Simulation summary

MACE-MPA-0 (machine-learned potential) predicts that SrTiO3 (R3m) has a C44 of 44.46 GPa, a Voigt-Reuss-Hill Poisson ratio ν_VRH of 0.289, a longitudinal wave speed cL in a polycrystal of 6.600 km s⁻¹, an isotropic aggregate VS of 3.593 km s⁻¹ and a Debye characteristic temperature from elastic data of 515.8 K. Experiment gives SrTiO3 (Pm-3m) a Poisson's ratio of 0.236 and a Debye temperature of 515 K (from heat capacity below 9 K, on a single crystal). Experiment gives SrTiO3 (perovskite, Pm-3m) a longitudinal speed of sound of 8.03 km/s (isotropic aggregate value) and a transverse speed of sound of 4.77 km/s (isotropic aggregate).
PET-OMat-S+D3(BJ) (machine-learned potential) predicts that epsilon-InSe has a C44 of 10.30 GPa.
PET-OMAD-S (machine-learned potential) predicts that Sr2BN2Cl (R-3m) has a C44 of 7.91 GPa, a Voigt-Reuss-Hill Poisson ratio ν_VRH of 0.360, a longitudinal wave speed cL in a polycrystal of 4.503 km s⁻¹, an isotropic aggregate VS of 2.103 km s⁻¹ and a Debye characteristic temperature from elastic data of 259.0 K.
MACE-MPA-0 (machine-learned potential) gives CoCu (I41/amd) a C44 of 105.2 GPa, a Voigt-Reuss-Hill Poisson ratio ν_VRH of 0.305, a longitudinal wave speed cL in a polycrystal of 5.367 km s⁻¹, an isotropic aggregate VS of 2.842 km s⁻¹ and a Debye characteristic temperature from elastic data of 419.5 K.
DFT (PBE) gives YInN2 (P4/mmm) (at 3 gigapascals) a C44 of 105.9 GPa.
SevenNet-l3i5 (machine-learned potential) gives Ga2AlAs3 (P3m1) a C44 of 26.35 GPa.
DFT (PBE) predicts that GaSb (P63mc) (at the lattice parameters of InSb) has a C44 of 17.94 GPa, a Voigt-Reuss-Hill Poisson ratio ν_VRH of 0.029, a longitudinal wave speed cL in a polycrystal of 3.082 km s⁻¹, an isotropic aggregate VS of 2.147 km s⁻¹ and a Debye characteristic temperature from elastic data of 209.3 K. Experiment gives GaSb (F-43m) a Debye temperature of 269 K (from the low-temperature elastic constants, on a single crystal). Experiment gives unstrained GaSb (F-43m) a Poisson's ratio of 0.248 (isotropic average of measured elastic constants), a longitudinal speed of sound of 4.3 km/s and a transverse speed of sound of 2.52 km/s.
DFT (PBE) predicts that Sn2GeS3 (P-3m1) has a C44 of 50.94 GPa, a Voigt-Reuss-Hill Poisson ratio ν_VRH of 0.234, a longitudinal wave speed cL in a polycrystal of 4.686 km s⁻¹, an isotropic aggregate VS of 2.762 km s⁻¹ and a Debye characteristic temperature from elastic data of 317.8 K.